Simulation summary

compound, space group, system, method, remark, average volume per atom [Å³ per atom], expt.
Si2CGe, Pmn21, -, DFT (r2SCAN), -, 15, -
orthorhombic Cs₂O₃Pb, "Cmc2₁, #36", -, PET-MAD-S 1.6 (machine-learned potential), doubtful, 23, -
1T-hafnium disulphide, "P-3m1, #164", -0.5% biaxial strain parallel to (0001), PBE+D3(BJ), -, 21, -
cubic Li₂NbO₆Ta, "Fm-3m, #225", pressurized to 5 GPa, DFT (r2SCAN), -, 12, -
monoclinic Fe₃Ga₂Mn₃, "C2/m, #12", +0.8% biaxial strain parallel to (010), PET-OMat-S (machine-learned potential), -, 12, -
hexagonal AlN (aluminum nitride), "P6₃/mmc, #194", pressurized to 1.5 GPa, rev-vdW-DF2, -, 15, AlN (P63mc) at ambient pressure: volume = 10.43 Å³/atom (diffraction)
trigonal AlCuNi, "P3m1, #156", -, EAM (force field), doubtful: it relaxed to a cell whose proportions differ from the given one's by over 8%, 13, -
trigonal Al₂GaN₃, "P3m1, #156", -, DFT (PBE), -, 11, -
wurtzite lithium bromide, -, -, DFT (PBEsol), -, 24, LiBr (Fm-3m): volume = 20.81 Å³/atom (diffraction)
NaAgF2, P4/mmm, -, DFT (PBEsol), -, 14, -
GaBAsSb, R3m, -, rev-vdW-DF2, -, 20, -
monoclinic H₂Na₂OTe, "Pm, #6", -1% uniaxial deformation along [010], DFT (PBEsol), -, 18, -